Computed values

CaCdBr4 (P2/m), +3% uniaxial strain along [001] / PET-OMAD-S+D3(BJ) (machine-learned potential) / total energy per atom referenced to zero strain: 2.452 meV atom⁻¹ / σ (uniaxial, tension positive): 0.941 GPa
α-LFP, biaxially strained by -2% in the (001) plane / PBEsol (remark: not the ground state) / highest spin magnetic moment among all atomic sites: 3.575 μB / total energy per atom referenced to zero strain: 5.844 meV atom⁻¹ / mean in-plane stress (negative in compression): -4.287 GPa; vs experiment: unstrained LiFePO4 (Pnma): ordered moment 4.09 μB (for Fe)